Computed values

Crystal & Symmetry & Case & measured & Method & Result \\
\hline
wurtzite CdTe & P63mc & - & CdTe (P63mc): band gap = 1.47 eV (film, UV-Vis absorption) & PBE & calculated band gap 0.79 eV \\
hexagonal La2O2S & P-3m1 & at 4 GPa & La2O2S (P-3m1) at ambient pressure: volume = 19.70 Å³/atom (diffraction) & PET-OMat-S+D3(BJ) (machine-learned potential) & atomic volume 18.7 Å³/atom \\
defect chalcopyrite mercury gallium selenide & - & - & - & PBEsol & m_e* 0.10 m_e \\
GaP (gallium(III) phosphide) & - & - & volume = 20.24 Å³/atom (diffraction) & WC & atomic volume 20.6 Å³/atom \\
PdPtSn2 & P-3m1 & - & - & optB86b-vdW & density of states N(E) averaged over approximately E_F ± 0.2 eV 0.424 states/eV per atom; mean Fermi speed 8.673 10⁵ m/s \\
Na2O & Fm-3m & - & a = 5.55 Å (295 K), density = 2.36 g/cm³ & PBEsol & a-axis length 5.529 angstrom; mass per unit volume 2.435 g cm⁻³; ⟨d_NN⟩ 2.394 angstrom; mean bond length at the Na site for 4-fold coordination 2.394 angstrom \\
K2Te (potassium telluride) & Fm-3m & [001] axis strained uniaxially by -1% & - & HSE06@PBE & calculated band gap 2.85 eV \\
CaF2 (calcium fluoride) & Fm-3m & biaxial ε_∥ = -3%, (001) plane & - & PET-MAD-S 1.6 (machine-learned potential) & strain energy 13.97 meV/atom; mean in-plane stress σ_∥ (positive = tensile) -5.843 GPa \\
B2 CoAl & Pm-3m & -1% uniaxial strain along [001] & - & r²SCAN & out-of-plane (c-axis) ρλ product 20.69 10⁻¹⁶ Ω m²; strain energy 1.094 meV/atom; tension-positive uniaxial stress -2.988 GPa \\
cadmoselite (cadmium selenide) & - & under 2 GPa pressure & CdSe (P63mc) at ambient pressure: a = 4.298, c = 7.015 Å; CdSe (hexagonal, P63mc) at ambient pressure: density = 5.68 g/cm³ (single crystal, 293 K) & PBEsol & a-axis length 4.256 angstrom; lattice constant c 6.953 angstrom; mass per unit volume 5.826 g cm⁻³; ⟨d_NN⟩ 2.606 angstrom; d_min(Se–first shell) 2.606 angstrom; maximum first-shell Se–neighbour separation r_max 2.610 angstrom \\
KAg3Br4 & Pm-3m & - & - & LDA & m_e* 0.19 m_e \\
HfPdSi & F-43m & - & HfPdSi (Pnma): volume = 16.05 Å³/atom (diffraction) & LDA & atomic volume 17.7 Å³/atom \\